Computed values

1. hexagonal FeIr3 in P63/mmc, No. 194, pH: 7: a Pourbaix diagram (r2SCAN, with tabulated energies of ions and oxides) Gibbs free energy relative to the stable Pourbaix phases at 1.23 V and pH 7 2.39 eV atom⁻¹, atomic fraction lost to dissolution or gas evolution at pH 7 and 1.23 V (excluding O and H) 0.00 %, volume ratio of oxygen-containing solid products to the parent phase at pH 7 and 1.23 V 2.2
2. triclinic Ca13Pb2Ti15Tc2O48 in P1, No. 1, pH: 7: a Pourbaix diagram (r2SCAN, with tabulated energies of ions and oxides) Gibbs free energy relative to the stable Pourbaix phases at 1.23 V and pH 7 0.22 eV atom⁻¹, atomic fraction lost to dissolution or gas evolution at pH 7 and 1.23 V (excluding O and H) 47 %, volume ratio of oxygen-containing solid products to the parent phase at pH 7 and 1.23 V 0.6
3. Hg2In8SnSe3S13 in R3m, pH: 7: a Pourbaix diagram (r2SCAN+rVV10, with tabulated energies of ions and oxides) Gibbs free energy relative to the stable Pourbaix phases at 1.23 V and pH 7 4.42 eV atom⁻¹, atomic fraction lost to dissolution or gas evolution at pH 7 and 1.23 V (excluding O and H) 67 %, volume ratio of oxygen-containing solid products to the parent phase at pH 7 and 1.23 V 0.8
4. monoclinic TiGe6NbMoF24 in C2/c, No. 15, pH: 7: a Pourbaix diagram (r2SCAN+U+rVV10, with tabulated energies of ions and oxides) Gibbs free energy relative to the stable Pourbaix phases at 1.23 V and pH 7 1.11 eV atom⁻¹, atomic fraction lost to dissolution or gas evolution at pH 7 and 1.23 V (excluding O and H) 94 %, volume ratio of oxygen-containing solid products to the parent phase at pH 7 and 1.23 V 0.1
5. La2Ce2O7 in Fd-3m, pH: 7: a Pourbaix diagram (r2SCAN+rVV10, with tabulated energies of ions and oxides) Gibbs free energy relative to the stable Pourbaix phases at 1.23 V and pH 7 0.22 eV atom⁻¹, atomic fraction lost to dissolution or gas evolution at pH 7 and 1.23 V (excluding O and H) 50 %, volume ratio of oxygen-containing solid products to the parent phase at pH 7 and 1.23 V 0.5
6. orthorhombic MgAl4As4Te in Pca21, No. 29, pH: 7: a Pourbaix diagram (r2SCAN+rVV10, with tabulated energies of ions and oxides) Gibbs free energy relative to the stable Pourbaix phases at 1.23 V and pH 7 5.77 eV atom⁻¹, atomic fraction lost to dissolution or gas evolution at pH 7 and 1.23 V (excluding O and H) 10 %, volume ratio of oxygen-containing solid products to the parent phase at pH 7 and 1.23 V 2.3
7. BeIn2O4 in Pnma, pH: 7: a Pourbaix diagram (r2SCAN, with tabulated energies of ions and oxides) Gibbs free energy relative to the stable Pourbaix phases at 1.23 V and pH 7 0.06 eV atom⁻¹, atomic fraction lost to dissolution or gas evolution at pH 7 and 1.23 V (excluding O and H) 0.00 %, volume ratio of oxygen-containing solid products to the parent phase at pH 7 and 1.23 V 1.8
8. Nb5Ge3B in P63/mcm, pH: 7: a Pourbaix diagram (r2SCAN, with tabulated energies of ions and oxides) Gibbs free energy relative to the stable Pourbaix phases at 1.23 V and pH 7 7.02 eV atom⁻¹, atomic fraction lost to dissolution or gas evolution at pH 7 and 1.23 V (excluding O and H) 44 %, volume ratio of oxygen-containing solid products to the parent phase at pH 7 and 1.23 V 1.5